DFT (r2SCAN) run on trigonal Mg3CdTa2O9 [#158] finished: energy of formation = -2.86 eV per atom
DFT (r2SCAN) run on hexagonal NbP [#187] finished: net moment = 0.00 μB per atom
DFT (r2SCAN) run on rhombohedral RbAc2CuTeSe3 [#160] finished: volume = 33.4 Å³ per atom
r2SCAN+rVV10 run on cubic RbBaP [#216] finished: hole mass in the heaviest direction = 1.64 mₑ, holes' distance to the next band at their edge = 0.00 eV, electrons' least distance to the next band, among the states near their edge = 1.09 eV, holes' least distance to the next band, among the states near their edge = 0.00 eV, complexity factor of the holes = 9.2
G₀W₀@r2SCAN run on tetragonal SrHfN2 [#129], start: r²SCAN finished: least direct gap by G0W0 from r2SCAN = 2.86 eV, excess of the least direct gap over the band gap by G0W0 from r2SCAN = 0.00 eV
r2SCAN+rVV10 run on rhombohedral LiSH [#160] finished: mean electron mass = 0.70 electron masses
DFT (r2SCAN) run on CaMg2AsN [P4/mmm] finished: electronic permittivity by r2SCAN = 10.51
DFT (r2SCAN) run on hexagonal LiTcN2 [#194] finished: volume = 9.1 Å³ per atom
r2SCAN+rVV10 run on orthorhombic TaOI2 [#59], temperature: 300 finished: mean lattice thermal conductivity with one isotope of each element at 300 K by the Boltzmann equation in r2SCAN = 11.06 W/(m K), share of the heat-carrying phonons' scattering that is by four-phonon collisions at 300 K by the Boltzmann equation in r2SCAN = 11 %, free path beyond which half of the heat is carried at 300 K by the Boltzmann equation in r2SCAN = 33.8 nm, lattice thermal conductivity along c at 300 K by the Boltzmann equation in r2SCAN = 11.65 W/(m K)
Boltzmann equation in PET-MAD, on a structure that the potential relaxed and DFT didn't run on orthorhombic KGaGe2O6 [#43], temperature: 300 finished: mean lattice thermal conductivity at 300 K by the Boltzmann equation in a learned potential = 2.08 W/(m K), lattice thermal conductivity in its best direction at 300 K by the Boltzmann equation in a learned potential = 2.65 W/(m K), lattice thermal conductivity in its worst direction at 300 K by the Boltzmann equation in a learned potential = 1.22 W/(m K), ratio of the best direction's lattice thermal conductivity to the worst's at 300 K by the Boltzmann equation in a learned potential = 2.17, mean lattice thermal conductivity with one isotope of each element at 300 K by the Boltzmann equation in a learned potential = 2.08 W/(m K), mean width of the phonons, as a share of their frequency, at 300 K by the Boltzmann equation in a learned potential = 4.1 %
DFT (r2SCAN) run on monoclinic Hg3TiTcO3F7 [#7] finished: energy of formation = -2.14 eV per atom
r2SCAN+rVV10 run on rhombohedral Sr2NI [#166] finished: volume = 26.6 Å³ per atom [observed: volume 26.69 Å³/atom (150 K, diffraction)]
DFT (r2SCAN) run on monoclinic In2Se3 [#12], temperature: 300 finished: share of the heat-carrying phonons' scattering that is by four-phonon collisions at 300 K by the Boltzmann equation in r2SCAN = 16 %, free path beyond which half of the heat is carried at 300 K by the Boltzmann equation in r2SCAN = 6.2 nm
r2SCAN+rVV10 run on orthorhombic Zn2NBr [#33] finished: net moment = 0.00 μB per atom
DFT (r2SCAN) run on tetragonal CaIr2In7 [#139] finished: net moment = 0.00 μB per atom
r2SCAN+rVV10 run on LiSiS [P-3m1] finished: volume = 18.5 Å³ per atom